| Formula | Space group | Case | Theory | Remark | Result | measured |
|---|---|---|---|---|---|---|
| B2 InY | - | - | r²SCAN | - | volume 26.5 Å³/atom | volume = 27.65 Å³/atom (diffraction) |
| NbPrSrBaO6 | P-1 | - | r2SCAN+rVV10 | - | energy of formation -3.31 eV/atom | - |
| Ta2Sr3O8 | C2/c | - | HSE06 | - | calculated band gap 5.62 eV | - |
| Ba2CuScO4 | P4/mmm | - | r2SCAN+rVV10 | - | depth of the self-trapped hole's level 1.18 eV; hole self-trapping energy 0.519 eV | - |
| Ba2VN3 | Cmce | neutral N vacancy | r²SCAN | - | change of the net moment by a vacancy 0.00 μB | - |
| Pt5HgP | P4/mmm | (112) surface | r²SCAN | - | surface energy 1.33 J/m2 | - |
| LaCu5Sn | P63/mmc | (0001) surface | r²SCAN | on (0001), next to Cu and Sn | energy of H2's fragments side by side in r2SCAN -0.29 eV | - |
| NiMgEr | Cmcm | - | r²SCAN | - | energy of formation -0.33 eV/atom | - |
| Bi4GeS7 | P-3m1 | - | vdW-DF-cx | - | volume 24.6 Å³/atom | - |
| PdV23Sc4Ge24 | C2 | - | r²SCAN | - | net moment 0.00 μB/atom | - |
| SnPd5P(112) | P4/mmm | - | r²SCAN | - | surface energy 1.19 J/m2 | - |
| Ti16Fe12PbCa3O48 | R3 | - | r2SCAN+U | - | shear modulus 104 GPa; Young's modulus 266 GPa | - |
| TiMgN2 | I-42d | - | r²SCAN | - | volume 12.5 Å³/atom | - |
| FeTi2O5 | Cmcm | (110) surface, on: cation, u: Fe 1 | r2SCAN+U with 1 eV on Fe | - | adsorption energy of CO on a metal or metalloid ion -0.43 eV | - |
| Zn2GeS4 | I-4 | - | r²SCAN | - | energy of formation -0.71 eV/atom | - |
| ordered Cd0.5Zn0.5Se0.5S0.5 | R3m | - | G0W0 from r2SCAN (with r2SCAN's spin-orbit coupling added) | - | calculated least direct gap by G0W0 with spin-orbit coupling 1.85 eV; calculated excess of the least direct gap over the band gap by G0W0 with spin-orbit coupling 0.00 eV | - |
| AgCdAlTe3 | I-42d | - | r²SCAN | - | density 5.43 g/cm³; energy above competing phases 6 meV/atom; cohesive energy 2.86 eV/atom | - |
| Al7Ca2 | R-3m | - | r²SCAN | - | shear modulus 33 GPa; Young's modulus 85 GPa | - |
| Ni2Ge3O8(100) | C2/m | - | r²SCAN | - | surface energy 0.64 J/m2 | - |
| Cd2Cu2Ba2S5 | C2/m | - | DD-r2SCANH with spin-orbit coupling | - | calculated band gap 2.54 eV | band gap = 2.21 eV (UV-vis diffuse reflectance) |
| aragonite-type LaBO3 | - | - | r2SCAN+rVV10 | - | energy of formation -3.39 eV/atom | - |
| Sn3Ag8 | C2/m | - | r²SCAN | - | density 9.62 g/cm³; energy above competing phases 54 meV/atom; cohesive energy 2.92 eV/atom; states at Fermi level 0.32 per eV per atom | - |
| Cd2Rh3Ni(11-23) | R-3m | no spin | r²SCAN | - | surface energy 1.60 J/m2 | - |
| NiCuSe2 | P3m1 | - | RPBE | on (01−12) | potential of zero charge in RPBE 0.30 V; double layer's capacitance in RPBE 13.8 μF/cm² | - |